Computed values

rhombohedral ordered In0.4Al0.6N (R3m, No. 160) | r2SCAN (remark: without LO-TO splitting) | highest Γ-point phonon frequency 847 cm^-1
orthorhombic HgAg2GeSe2Te2 (Fmm2, No. 42) | PET-MAD-S 1.6 (machine-learned potential) (remark: without LO-TO splitting) | highest Γ-point phonon frequency 234 cm^-1
monoclinic ordered Sn0.5Si0.125Ge0.375 (Cm, No. 8) | r2SCAN | highest Γ-point phonon frequency of the simulation cell 356.7 cm^-1 | energy of mixing ΔE_mix (reference states: SnGe and SnSi, both in space group P-6m2) 2.544 meV per atom
LaAuPdGe2 (I-4m2) | PBEsol | DOS within ~0.2 eV of E_F 0.376 states/eV per atom | isotropic shear modulus μ (Hill approximation) 42.63 GPa | Hill Young's modulus E_H 113.5 GPa | elastic stiffness c11 170.1 GPa | elastic stiffness c12 58.08 GPa | elastic stiffness c13 97.61 GPa
monoclinic Sn2CdMgSbAs3 (Cm, No. 8) | r²SCAN+rVV10 (remark: doubtful: it includes the strain energy of another functional's geometry) | E_f -0.21 eV per atom
TaVGa (Imma), +0.5% biaxial strain in the (100) plane | MACE-MPA-0 (machine-learned potential) | E(ε) − E(0) 0.760 meV per atom | average in-plane stress (σ_xx + σ_yy)/2 (tensile > 0) 1.576 GPa
tetragonal Pt2LaMg2 (I4/mmm, No. 139) | HSE06 | E_f -1.00 eV per atom
orthorhombic Li2SiSe3 (Imm2, No. 44) | PBEsol | volume 22.3 Å³/atom
MgPt2In (I4/mmm), -3% biaxial strain in the (001) plane | PBEsol (remark: without LO-TO splitting) | highest Γ-point phonon frequency 310 cm^-1
orthorhombic AlV2 (Cmcm, No. 63), +2% biaxial strain parallel to (010) | HISS | volume 13.7 Å³/atom
monoclinic CdZn3O2S2 (C2, No. 5), +1% biaxial strain parallel to (001) | PBEsol (remark: doubtful) | ε_s 11.3
Cs3RbNa2Sb2 (P3m1) | PET-OMAD-S (machine-learned potential) | E_f -0.43 eV per atom
cubic Cs3SO4Br (P-43m, No. 215) | HSE06 (remark: without LO-TO splitting) | highest Γ-point phonon frequency 1077 cm^-1
Ti5Al2 (C2/m), at 6 GPa | r2SCAN (remark: without LO-TO splitting) | highest Γ-point phonon frequency 351 cm^-1
rhombohedral SnCu5 (R32, No. 155) | LDA | volume 12.6 Å³/atom
monoclinic Lu3YSb2Se2 (Cm, No. 8), lattice fixed to that of YLu3Sb2Te2 | PBEsol | DOS within ~0.2 eV of E_F 0.434 states/eV per atom
Co3Ga2Ge (Cmmm) | MACE-MPA-0 (machine-learned potential) | volume 11.9 Å³/atom
orthorhombic NbTiGe (Pmmn, No. 59) | PET-OMAD-S (machine-learned potential) | minimum optical phonon frequency ω_min at the Γ point (imaginary modes negative) 107.2 cm^-1
orthorhombic PtCr5 (Cmmm, No. 65) | PET-OMat-S (machine-learned potential) | compression modulus 99 GPa
orthorhombic Pd4Ba4Te3Se (Imm2, No. 44) | HSE06 | energy of mixing ΔE_mix (reference states: BaPdTe and BaPdSe, both in space group P63/mmc) 6.997 meV per atom
tetragonal ordered Mg0.6Zn0.4Se (I-4m2, No. 119), ε_[110] = +1%, uniaxial | r2SCAN | computed bandgap 2.52 eV
alpha-titanium | HSE06 | DOS within ~0.2 eV of E_F 0.564 states/eV per atom | mean Fermi velocity ⟨v_F⟩ 4.223 10⁵ m/s
CuAu-type CuInS2 | r2SCAN | computed bandgap 0.32 eV [observed: CuInS2 (chalcopyrite, I-42d): band gap = 1.55 eV (single crystal, 4.2 K, photoluminescence)]
rhombohedral ordered Sc0.5Al0.5N (R3m, No. 160), -1% biaxial strain parallel to (11-20) | r2SCAN | lattice constant c 16.09 Å | volumetric mass density 3.373 g/cm3 | nearest-neighbor distance averaged over all atoms 1.935 Å | shortest center-to-vertex distance in the Sc coordination polyhedron 2.031 Å | maximum distance from Sc to its first-shell neighbors 2.127 Å | lattice strain perpendicular to the (11-20) planes 0.760 %
orthorhombic VK2I3F (Immm, No. 71) | r2SCAN | minimum optical phonon frequency ω_min at the Γ point (imaginary modes negative) 35.50 cm^-1
Al2Te5 (I4/m) | PBEsol | minimum optical phonon frequency ω_min at the Γ point (imaginary modes negative) 70.92 cm^-1 | mean phonon thermal conductivity κ_ph at a temperature of 300 K 2.511 W m⁻¹ K⁻¹ | lattice thermal conductivity perpendicular to the c axis at room temperature 2.261 W m⁻¹ K⁻¹ | lattice contribution to the c-axis thermal conductivity at room temperature 3.013 W m⁻¹ K⁻¹ | average lattice thermal conductivity of the isotopically pure crystal at room temperature 2.558 W m⁻¹ K⁻¹
AuSnIn2 (Pm) | N12 | E_f -0.07 eV per atom
tetragonal GaZnZr2 (P4/mmm, No. 123) | MACE-MPA-0 (machine-learned potential) | minimum optical phonon frequency ω_min at the Γ point (imaginary modes negative) 109.7 cm^-1
orthorhombic Al3As2Sb (Pmn2_1, No. 31) | HSE06 | computed E_g (direct) 1.280 eV | harmonic average of the effective mass of holes over crystal directions 0.305 m₀
cubic SnHf3 (Pm-3n, No. 223), lattice fixed to that of Nb3Sn | PBEsol | DOS within ~0.2 eV of E_F 1.057 states/eV per atom
rock-salt HfC (Fm-3m), +1% uniaxial strain along [110] | r2SCAN | room-temperature resistivity 13.8 μΩ-cm [observed: unstrained HfC (Fm-3m): resistivity = 37 μΩ cm (295 K, handbook value)]
chalcopyrite ZnGeSb2, +1.5% biaxial strain parallel to (001) | PBEsol (remark: without LO-TO splitting) | highest Γ-point phonon frequency 219 cm^-1